DFT results

Crystal	Space group	System	Functional	Remark	Result	observed
platinum boride Pt2B	P63/mmc	substitutional Mg on the Pt site (MgPt), on 1 of 16 sublattice sites	MS0	-	substitutional energy -1.36 eV	-
tantalum platinum silicide TaPt2Si3	Pmc21	-	r2SCAN	-	density of states N(E) averaged over approximately E_F ± 0.4 eV 0.280 states/eV per atom	-
Pd4GeSi3	Pm	Zn substituting for Si (site 3 of 3), 1 in 12	r²SCAN+rVV10	-	density of states N(E) averaged over approximately E_F ± 0.4 eV 0.243 states/eV per atom	-
NbAgGa2	P4/mmm	Al substituting for Ga, 1 in 16	HSE06	-	density of states N(E) averaged over approximately E_F ± 0.4 eV 0.217 states/eV per atom	-
tungsten aluminum oxide WAlO4	C2/m	substitutional Bi on the W site (BiW), on 1 of 8 sublattice sites	LDA	doubtful: it includes the strain energy of another functional's geometry	substitutional energy 6.31 eV	-
Mg-In-Sn compound MgIn6Sn2	P-3m1	(11-20)-oriented surface, film thickness 5.2 Å	optB88-vdW	doubtful	density of states N(E) averaged over approximately E_F ± 0.2 eV 0.514 states/eV per atom	-
indium gallium telluride In2GaTe3	P-3m1	neutral antisite Te on the Ga sublattice (TeGa), supercell of 24 atoms	PBEsol	doubtful	density of states N(E) averaged over approximately E_F ± 0.4 eV 0.435 states/eV per atom	-
Rb2PtBr2I4	I4/mmm	substitutional Se on the Br site (SeBr), on 1 of 8 sublattice sites	HSE06	-	cell spin magnetic moment 1 μB; largest on-site spin moment 0.524 μB	-
kesterite Cu2ZnGeS4	I-4	-	HSE06	-	length of lattice vector a 5.357 Å; lattice parameter c 10.56 Å	a = 5.342, c = 10.51 Å (X-ray diffraction)
Y-Pd-In compound YPd9In2	P4/mmm	neutral vacant Pd site (VPd) (site 2 of 4), 24-site supercell, all Δμ = 0 relative to the elemental phases	r2SCAN	-	E_form 1.10 eV	-
BeCdSe2	I-42d	-	HLE16	-	calculated E_g (direct) 2.811 eV	-
silver palladium fluoride Ag2PdF4	P21/c	-	PBEsol	doubtful	hole effective mass m_h* harmonically averaged over directions 1.753 m0	-
SnMoSe3Te	Pm	-	HSE06	-	density of states N(E) averaged over approximately E_F ± 0.2 eV 0.280 states/eV per atom	-
Pt-Rh-Co-Al compound PtRh2CoAl4	C2/m	-	r2SCAN	doubtful: the cells may differ in a second way, such as a distortion that only some of them made, so their differences needn't come from the stated change	density of states N(E) averaged over approximately E_F ± 0.4 eV 0.326 states/eV per atom	-
rock salt MgSe	-	substitutional Mn on the Mg site (MnMg), on 1 of 27 sublattice sites	r2SCAN	-	substitutional energy 1.13 eV	-
cesium sodium scandium hydride Cs2NaScH6	-	(110) surface slab, ~9 Å thick, outermost H replaced by F	r2SCAN	-	CBM depth below vacuum 2.01 eV	-
Ca-Ag-Zn compound Ca2Ag6Zn	P-3m1	-	OFR2	-	density of states N(E) averaged over approximately E_F ± 0.4 eV 0.365 states/eV per atom	-
Mg-In-Ga compound Mg2InGa	P4/mmm	-	revTPSS	-	density of states N(E) averaged over approximately E_F ± 0.4 eV 0.387 states/eV per atom	-
Ca-Pd-Cu-Al compound Ca2PdCuAl4	Amm2	(010)-oriented surface, film thickness 10.4 Å	r²SCAN+SOC	-	density of states N(E) averaged over approximately E_F ± 0.2 eV 0.474 states/eV per atom	-
Mg-In-Ga compound MgIn2Ga9	P4/mmm	neutral vacant Ga site (VGa) (site 1 of 4), 24-site supercell, all Δμ = 0 relative to the elemental phases	PBEsol	doubtful	E_form 0.35 eV	-
Cd2HgS2Te	I-4m2	substitutional Au on the Cd site (AuCd), on 1 of 10 sublattice sites	PBE0	-	cell spin magnetic moment 1 μB; largest on-site spin moment 0.201 μB	-
YHf5N6	C2/m	neutral Hf vacancy (site 1 of 3), 36-atom cell	HISS	-	density of states N(E) averaged over approximately E_F ± 0.4 eV 0.168 states/eV per atom	-
Fe2PtPd	P4/mmm	-	PBEsol	-	density of states N(E) averaged over approximately E_F ± 0.2 eV 0.635 states/eV per atom; near-E_F spin polarization -46.90 %; arithmetic mean of the Voigt and Reuss shear moduli 102.9 GPa; modulus of elasticity (Hill average) 266.3 GPa; elastic stiffness coefficient c11 408.7 GPa; elastic stiffness coefficient c12 81.65 GPa	-
Pt3Pd3S11Cl	C2/m	middle pair	mBEEF	-	calculated largest gap near E_F 0.621 eV; calculated E_LUMO − E_HOMO 0.000 eV	-
Sr-Mg-Y-Au compound SrMg2YAu4	R-3m	-	r2SCAN	-	density of states N(E) averaged over approximately E_F ± 0.4 eV 0.489 states/eV per atom	-
Zr-Cu-Ga compound ZrCuGa	Pnma	substitutional Fe on the Cu site (FeCu), on 1 of 8 sublattice sites	LDA	-	density of states N(E) averaged over approximately E_F ± 0.4 eV 0.671 states/eV per atom	-
AlB2N3	P63/mcm	2D slab, number of layers: 2	r2SCAN	-	VBM depth below vacuum 5.57 eV	-
Al2TeSe	P3m1	substitutional Ge on the Al site (GeAl) (site 2 of 4), on 1 of 16 sublattice sites	PBEsol+D3(BJ)	doubtful: the moment doesn't fit the electron count, so bands are partly filled on this k-mesh	cell spin magnetic moment 0.556 μB; largest on-site spin moment 0.073 μB	-
Hf2PdNi3Al2	P-4m2	-	HSE06	-	density of states N(E) averaged over approximately E_F ± 0.4 eV 0.476 states/eV per atom	-
aluminum selenide Al2Se3	-	(110) surface slab, slab thickness of about 7 Å	LDA	-	CBM depth below vacuum 4.14 eV	-
indium bismuth selenide In3BiSe	P21/m	-	HSE06	doubtful: it includes the strain energy of another functional's geometry	ΔE_f -0.18 eV/atom	-
Mg-Sc-Mn compound MgSc2Mn	P4/mmm	(110)-oriented surface, film thickness 4.5 Å	LDA+SOC	doubtful: it includes the strain energy of another functional's geometry	surface energy γ 1.34 J/m2	-